According to DFT (PBE), Al1 As4 In2 Sb1 (space group P3m1) (remark: doubtful: it includes the strain energy of another functional's geometry) has a ΔE<sub>f</sub> of -0.09 eV/atom. According to PBE0@PBE, Mo1 S3 Te1 W1 (space group P3m1) (+2.25% shear, axes [1-100] and [0001]) has a theoretical lowest direct bandgap of 2.470 eV. According to MACE-MPA-0 (machine-learned potential), In3ScO6 (space group R-3) (R-3 order with 12% unlike pairs) has a ΔE<sub>f</sub> of -2.20 eV/atom. According to AM05, Ba8 Bi4 F1 N1 (space group C2/m) (uniaxial [001] strain of +1%, laterally clamped) has an E(ε) − E(0) of 0.736 meV/atom and an axial stress under uniaxial loading (tensile positive) of 0.608 GPa. According to PET-OMat-S+D3(BJ) (machine-learned potential), 2H-WSe2 (space group P63/mmc) (+3.6% biaxial strain in the (0001) plane) has an E(ε) − E(0) of 33.70 meV/atom and a half-trace of the in-plane stress tensor (compression negative) of 7.180 GPa. According to DFT (PBE), Cu1 O4 Sn1 Zn2 (space group C2/m) ((001) in-plane biaxial strain of -1.5%) has a density of states within about 0.2 eV of the Fermi energy of 0.217 states/eV per atom, an E(ε) − E(0) of 2.761 meV/atom and a half-trace of the in-plane stress tensor (compression negative) of -2.019 GPa. At the GLLB-SC level, α-NaS ((0001) in-plane biaxial strain of -2%) shows an electron effective mass m* of 0.43 m0. According to PBE+D3(BJ), As1 Cl4 N2 P1 (space group Cm) (remark: doubtful) has an electron effective mass m* of 3.14 m0. At the DFT (PBEsol) level, CoGa3 (space group P42/mnm) shows a density of states within about 0.4 eV of the Fermi energy of 0.397 states/eV per atom. At the GW (G₀W₀@PBE) level, anatase TiO<sub>2</sub> (+4.5% shear, axes [110] and [001]) shows a theoretical lowest direct bandgap of 3.947 eV. Experimentally, unstrained TiO2 (anatase, I41/amd) has a smallest direct gap of 3.98 eV (experiment quoted from earlier work). According to DFT (PBEsol), rock-salt ScN (space group Fm-3m) (on the lattice of HfN) has a Poisson's ratio (Voigt–Reuss–Hill average) of 0.178, a longitudinal wave velocity of the polycrystalline aggregate of 9.687 km/s, a speed of sound (shear waves, polycrystal) of 6.062 km/s and a Debye temperature from elastic constants of 882.1 K. In the lab, unstrained ScN (Fm-3m) shows a Debye temperature of 721 K. According to DFT (PBE), Ga1 Si1 Zn2 (space group Fm-3m) has a unit-cell parameter a of 6.450 Å, a density ρ of 5.657 g/cm³, an average nearest-neighbor distance ⟨d<sub>NN</sub>⟩ of 2.793 Å, a shortest Zn–neighbor distance in the first coordination shell of 2.793 Å and a first-shell Zn bond distance (max.) of 2.793 Å. According to r2SCAN meta-GGA, zinc-blende CoN has a density of states within about 0.2 eV of the Fermi energy of 0.686 states/eV per atom and a mean carrier speed at the Fermi energy of 5.254 10⁵ m/s. At the rev-vdW-DF2 level, Rh1 W1 (space group Pm-3m) shows a ΔE<sub>f</sub> of 0.38 eV/atom. According to DFT (PBEsol), MgHf2O5 (space group Cmcm) has a first-shell Hf bond distance (max.) of 2.224 Å. At the DFT (PBE) level, F1 In1 O1 (space group Fddd) shows a first-shell F bond distance (max.) of 2.155 Å. At the DFT (PBEsol) level, a nanosheet of Mo1 S2 shows an EA of 4.12 eV. According to GFN1-xTB (tight binding), Ge3 Si13 (space group Cm) ((001) in-plane biaxial strain of -1.6%) has an electron effective mass m* of 0.37 m0. According to DFT (PBEsol), Ca2 O6 Sn1 Ti1 (space group I4/m) (fixed Pb<sub>2</sub>TiSnO<sub>6</sub> cell) has an average nearest-neighbor distance ⟨d<sub>NN</sub>⟩ of 2.098 Å and a Ca-site bond length averaged over the 12 nearest neighbours of 2.840 Å. According to DFT (PBE), Co3PO7 (space group R3m) (on the lattice of Fe3PO7) (remark: doubtful) has a net magnetization of 0.93 Bohr magnetons per atom. At the DFT (PBEsol) level, a nanosheet of Nb3 S6 Se2 Sn1 (in-plane ε<sub>xx</sub> = ε<sub>yy</sub> = +6%) shows a theoretical E<sub>gap</sub> of 0.00 eV. At the PBE+U level, Au2 Cu8 Gd1 Ru1 (space group P6<sub>3</sub>/mmc) shows a unit-cell parameter a of 4.982 Å and a lattice parameter c of 16.46 Å. At the DFT (PBE) level, Fe1 P1 Pt1 (space group P-62m) shows a density of states within about 0.2 eV of the Fermi energy of 0.830 states/eV per atom, a spin polarization near the Fermi level of -40.56 % and a maximum site-projected spin moment of 2.462 μB. At the DFT (PBE) level, O4 S1 Sn1 (space group Cmmm) shows a density of states within about 0.2 eV of the Fermi energy of 0.133 states/eV per atom. At the DFT (PBE) level, NdGaGe (space group P-6m2) (remark: not the ground state) shows a volume per atom of 22.8 Å3/atom. At the PET-MAD-S 1.6 (machine-learned potential) level, PbSnSSe (space group R3m) (-2% biaxial strain in the (0001) plane) shows a volume per atom of 26.8 Å3/atom. At the r2SCAN meta-GGA level, Pt (space group Fm-3m) shows an elastic constant C<sub>44</sub> of 57.96 GPa. As measured, it has a C44 of 77 GPa (fcc). According to DFT-LDA, Ag1 Co1 Mn1 Sn1 (space group F-43m) (uniaxial [111] strain of +1.6%, laterally clamped) has a density of states within about 0.2 eV of the Fermi energy of 0.821 states/eV per atom, a mean carrier speed at the Fermi energy of 3.478 10⁵ m/s, a spin polarization near the Fermi level of -30.15 %, a maximum site-projected spin moment of 3.298 μB, an E(ε) − E(0) of 2.158 meV/atom and an axial stress under uniaxial loading (tensile positive) of 2.934 GPa. At the DFT (PBE) level, Co3 La7 (space group P6<sub>3</sub>mc) shows a density ρ of 6.903 g/cm³, an average nearest-neighbor distance ⟨d<sub>NN</sub>⟩ of 2.806 Å, a unit-cell parameter a of 9.871 Å, a lattice parameter c of 6.552 Å and a Co-site bond length averaged over the 6 nearest neighbours of 2.894 Å. At the vdW-DF-cx level, OsSnSe (space group Pmn21) shows a ΔE<sub>f</sub> of 0.01 eV/atom. At the SevenNet-l3i5+D3(BJ) (machine-learned potential) level, Nb1 O6 Sc1 Sr2 (space group P4/mmm) shows a volume per atom of 13.5 Å3/atom. At the DFT-LDA level, Ge1 Mg2 O6 Sn1 (space group R3) (remark: doubtful: it includes the strain energy of another functional's geometry) shows a ΔE<sub>f</sub> of -2.43 eV/atom.